Task: estimate the PET-MAD-S 1.6 (machine-learned potential) result for Bi1 Pd1 [P2<sub>1</sub>/c].
Answer: average volume per atom 21.5 Å³ per atom
As measured, Bi1 Pd1 (P63/mmc) has a volume of 22.04 Å³/atom (diffraction).

Task: estimate the PBEsol result for ordered PbTe<sub>0.5</sub>Se<sub>2.5</sub> [C2/c].
Answer: ρ<sub>calc</sub> 6.922 g/cc, ⟨d<sub>NN</sub>⟩ 2.713 Å, unit cell dimension a 15.44 Å, b 7.141 Å, c lattice constant 10.12 Å and lattice parameter β (conventional cell) 126.3 deg

Q: What does HSE06 give for Ca1 Cd1 S3 Zn1 [P3m1]?
A: The calculated band-gap energy is 2.40 eV.

Q: What does PBE give for ordered PbZr<sub>0.5</sub>Ti<sub>0.5</sub>O<sub>3</sub> [Imm2] ([001]–[010] shear strain: +2.25%)?
A: The m<sub>h</sub>* (harmonic average over directions) is 0.544 m_0.

Task: estimate the rev-vdW-DF2 result for ordered ZrS<sub>1.5</sub>Te<sub>0.5</sub> [Pmn2<sub>1</sub>] (-1% (010) biaxial strain) (remark: doubtful).
Answer: density of states within about 0.4 eV of the Fermi energy 0.381 states/eV per atom

Q: What does WC give for ordered AgGa<sub>0.5</sub>Al<sub>0.5</sub>S<sub>2</sub> [I-4]?
A: The E<sub>f</sub> is -0.73 eV per atom.

Task: estimate the LDA result for coloradoite (mercuric telluride).
Answer: average volume per atom 33.3 Å³ per atom
Experimentally, HgTe (F-43m) has a volume of 33.70 Å³/atom (diffraction).

Q: What does r2SCAN give for GeSb2Se2Te2 [I-4m2]?
A: The E<sub>f</sub> is -0.04 eV per atom.

Task: estimate the TPSS result for LaYO3 [P3m1] (+2.4% biaxial strain in the (0001) plane, other dimensions held).
Answer: calculated minimum direct energy gap 4.434 eV

Q: What does PET-OMat-S (machine-learned potential) give for Ni2CuSn [P4/mmm] (P4/mmm order with 67% unlike pairs)?
A: The E<sub>f</sub> is -0.08 eV per atom.

Task: estimate the PBEsol result for ordered PdTe<sub>0.5</sub>Se<sub>1.5</sub> [P2<sub>1</sub>].
Answer: average volume per atom 20.5 Å³ per atom

Task: estimate the PBEsol result for ordered Si<sub>2.5</sub>Ge<sub>0.5</sub>N<sub>4</sub> [Pm] (ε_[100] = -1.5%, uniaxial).
Answer: strain energy E<sub>s</sub> 2.333 meV atom⁻¹ and uniaxial stress (tension positive) -4.061 GPa

Task: estimate the PBE result for ordered Mg<sub>0.25</sub>Cd<sub>0.25</sub>Zn<sub>0.5</sub>O [P3m1].
Answer: elastic stiffness constant C<sub>33</sub> 184.4 GPa, elastic stiffness constant C<sub>44</sub> 27.46 GPa, VRH Poisson's ratio 0.365, longitudinal wave velocity of the polycrystalline aggregate 5.539 km s⁻¹, shear sound speed (polycrystalline) 2.555 km s⁻¹ and Debye temperature from elastic wave velocities 360.6 K

Q: What does MACE-MPA-0 (machine-learned potential) give for ordered In<sub>0.5</sub>Ga<sub>0.25</sub>Al<sub>0.25</sub>O [P-6m2]?
A: The bulk modulus K is 131 GPa.

Q: What does PBEsol give for Fe<sub>3</sub>Se<sub>4</sub> (triiron tetraselenide) [C2/m] (opposite spins on successive (010) layers) (remark: doubtful)?
A: The max. atomic spin moment m<sub>s</sub> is 0.009 μ_B.
Experiment gives Fe3Se4 (monoclinic Cr3S4 type, C2/m) an ordered moment of 2.89 μB (powder, for Fe, 4.2 K, neutron diffraction).

Q: What does LDA give for a two-dimensional structure of ordered TiSe<sub>0.25</sub>S<sub>1.75</sub>?
A: The work function Φ is 5.79 eV.

Q: What does PET-MAD-S 1.6 (machine-learned potential) give for ordered Zr<sub>0.5</sub>Hf<sub>0.5</sub>O<sub>2</sub> [P-4m2] (+1% (001) biaxial strain) (remark: without LO-TO splitting)?
A: The highest phonon wavenumber at q = 0 (without LO–TO splitting) is 648 1/cm.

Q: What does PBE give for rock-salt TlBr [Fm-3m] (on the lattice of TlCl)?
A: The calculated band-gap energy is 1.92 eV.
Experimentally, unstrained TlBr (CsCl type, Pm-3m) has a band gap of 2.68 eV (indirect).

Q: What does PBEsol give for beta-GaAlO<sub>3</sub> (-2% (001) biaxial strain)?
A: The m<sub>h</sub>* (harmonic average over directions) is 2.761 m_0, the strain energy E<sub>s</sub> is 9.500 meV atom⁻¹ and the average of the two in-plane principal stresses (tension taken as positive) is -7.204 GPa.

Task: estimate the PBEsol result for orthorhombic platinum monosilicide ((010) plane strained biaxially by -2.25%, remaining dimensions unchanged).
Answer: density of states within about 0.2 eV of the Fermi energy 0.216 states/eV per atom, strain energy E<sub>s</sub> 21.60 meV atom⁻¹ and average of the two in-plane principal stresses (tension taken as positive) -10.95 GPa

Task: estimate the r2SCAN result for Ge1 La2 O7 Si1 [Cm].
Answer: E<sub>f</sub> -3.09 eV per atom

Task: estimate the SevenNet-0 (machine-learned potential) result for Co1 Ge2 Ni3 Si2 [Pm] (+2.4% (001) biaxial strain).
Answer: average volume per atom 12.9 Å³ per atom

Task: estimate the PBE result for CsBa2AsCl2 [P-6m2] (+0.75% uniaxial strain along [11-20]) (remark: doubtful).
Answer: average ε<sub>∞</sub> 4.708

Q: What does PBEsol give for Al1 Co1 Mn1 Ta1 [F-43m]?
A: The E<sub>f</sub> is -0.40 eV per atom.

Task: estimate the PBE result for GeI<sub>2</sub> (germanium(II) iodide) [P4<sub>2</sub>/mnm] (lattice fixed to that of SnI<sub>2</sub>).
Answer: calculated band-gap energy 1.44 eV
Measurements on unstrained GeI2 (P-3m1) find a band gap of 2.59 eV (optical measurement).

Task: estimate the PBE+D3(BJ) result for AuO<sub>2</sub> (gold dioxide) [Cmcm] (+3% (001) biaxial strain).
Answer: average volume per atom 14.1 Å³ per atom

Task: estimate the GFN1-xTB (tight binding) result for ordered Sn<sub>0.125</sub>Ge<sub>0.125</sub>Si<sub>0.75</sub> [R3m].
Answer: softest optical mode frequency at q = 0 (negative if unstable) 60.64 1/cm

Task: estimate the r2SCAN result for Hf1 Mo2 N4 W1 [P3m1] (2.5 GPa).
Answer: average volume per atom 10.4 Å³ per atom

Q: What does PBEsol give for Ta2MoCo9 [R-3m] (+0.8% uniaxial strain along [0001])?
A: The density of states within about 0.4 eV of the Fermi energy is 0.992 states/eV per atom, the strain energy E<sub>s</sub> is 0.979 meV atom⁻¹ and the uniaxial stress (tension positive) is 3.572 GPa.

Task: estimate the r2SCAN+SOC result for Ag8 Cs1 Y1 [C2/m] (remark: doubtful).
Answer: density of states within about 0.2 eV of the Fermi energy 0.344 states/eV per atom

Task: estimate the r2SCAN result for Ge1 O16 Ti1 Zr6 [C2] (-1.2% (001) biaxial strain).
Answer: unit cell dimension a 11.49 Å, b 4.972 Å, c lattice constant 10.13 Å, ρ<sub>calc</sub> 5.825 g/cc, ⟨d<sub>NN</sub>⟩ 1.957 Å and shortest center-to-vertex distance in the O coordination polyhedron 1.777 Å

Task: estimate the PBE result for TaVCSi [R3m] (at 15 GPa).
Answer: unit cell dimension a 2.961 Å, c lattice constant 19.14 Å, ρ<sub>calc</sub> 9.322 g/cc, ⟨d<sub>NN</sub>⟩ 2.180 Å, shortest center-to-vertex distance in the Si coordination polyhedron 2.590 Å and longest center-to-vertex distance in the Si coordination polyhedron 2.961 Å